Simulation summary

At the GLLB-SC level, cubic Cu3N (with r2SCAN cell and atomic positions) shows a theoretical band gap of 1.42 eV. When it is measured, the optical gap is 1.92 eV (anti-ReO3, UV-vis absorption).

At the r²SCAN level, tetragonal SnF4 (tin fluoride) (I4/mmm, no. 139) shows a mean atomic volume of 13.1 Å³/atom. As measured, it has a volume of 13.01 Å³/atom (diffraction).

According to MS2, Ti3O5(OH)2 (C2/m) has a unit-cell parameter a of 16.123 angstrom, a length of lattice vector b of 3.741 angstrom, a c lattice constant of 9.419 angstrom and a lattice angle β of 98.89 deg.

At the HSE06 level, Cu3CdTi4O12 (Im-3) (on the r2SCAN+rVV10 structure) (remark: on the structure from r²SCAN+rVV10) shows a high-frequency dielectric constant of 6.00.

At the B3LYP level, rock-salt RbF (Fm-3m, no. 225) shows a theoretical band gap of 7.66 eV. Experiment gives it a band gap of 10.3 eV (rock salt, mostly low-temperature values).

At the HSEsol level, Th3P4-type La3Se4 shows a formation energy per atom of -2.28 eV atom⁻¹. When La3Se4 (I-43d) is measured, the formation enthalpy is -1340 kJ/mol, or -1.984 eV/atom (298 K).

At the LAK level, NaH (Fm-3m) shows a unit-cell parameter a of 4.741 angstrom. When NaH (Fm-3m) is measured, a = 4.879 Å (fcc).

At the HSEsol level, orthorhombic KFeO2 (potassium iron oxide) (Pbca, no. 61) shows a unit-cell parameter a of 5.550 angstrom, a length of lattice vector b of 11.134 angstrom and a c lattice constant of 15.743 angstrom. As measured, it has a = 5.577, b = 11.227, c = 15.89 Å (diffraction, on the paper's own axes).

According to HSEsol, L12 Cu3Au (Pm-3m, no. 221) has a mean atomic volume of 12.9 Å³/atom. In experiments on it, the volume is 13.08 Å³/atom (diffraction).

According to r²SCAN+D3, perovskite KZnF3 (Pm-3m) (remark: of the electrons alone, at long wavelengths) has an optical refractive index of 1.51 and a birefringence δ of 0.000. In experiments on it, the refractive index is 1.53 (at 589 nm).

At the r²SCAN+D3 level, K6Yb3P5S20 (C2/c) shows a formation energy per atom of -1.17 eV atom⁻¹.

At the SCAN level, CaAlSiN3 (Cc) shows a mean atomic volume of 11.6 Å³/atom.

According to vdW-DF3-opt2, monoclinic Rb3Nb2AsSe11 (Cc, no. 9) has a formation energy per atom of -0.74 eV atom⁻¹.

According to optB88-vdW, tetragonal CsAg5Te3 (cesium silver telluride) (P4_2/mnm, no. 136) has a theoretical band gap of 0.00 eV.

At the HSE06 level, D019 YAl3 shows a mean atomic volume of 19.6 Å³/atom.

At the B3LYP level, LiMgVO4 (Cmcm) (remark: of the electrons alone, at long wavelengths) shows an optical refractive index of 1.80 and a birefringence δ of 0.0221.

According to r²SCAN+rVV10, B4 ZnO has a highest phonon frequency as q → 0 including the nonanalytic term of 573 cm^-1. In experiments on ZnO (P63mc), the zone-centre LO phonon is 583 cm⁻¹ (wurtzite, E1, bulk sample, Raman spectroscopy).

According to r²SCANh, KPb2Cl5 (P21/c) (remark: it relaxed far from the starting structure; the highest polar mode's) has a zone-center TO phonon frequency of 217 cm^-1.

At the PBE0 level, chalcopyrite LiGaTe2 shows a formation energy per atom of -0.77 eV atom⁻¹.

At the LAK level, α-Fe2O3 (R-3c) (remark: in its own antiferromagnetic order) shows a magnetic moment of 0.00 μB/atom. As measured, it has a saturation moment per atom of 0.002 μB (α (hematite), in a saturating field, along perpendicular to [111], weak ferromagnetic moment of canted antiferromagnet).

At the RPBE level, BeAl2O4 (Pnma) shows a static relative permittivity of 10.0. In the lab, it shows a static permittivity of 8.93 (chrysoberyl).

At the vdW-DF-cx level, hexagonal Laves phase YOs2 shows a unit-cell parameter a of 5.270 angstrom and a c lattice constant of 8.799 angstrom. Measurements on YOs2 (P63/mmc) find a = 5.303, c = 8.786 Å (MgZn2 type).

According to rev-vdW-DF2, beta-K3AlF6 (I4/m) has a mean atomic volume of 15.3 Å³/atom.

According to HSEsol, cubic Sb2O3 (Fd-3m, no. 227) has a formation energy per atom of -1.33 eV atom⁻¹. Measurements on it find a formation enthalpy of -721 kJ/mol, or -1.49 eV/atom (β, cubic).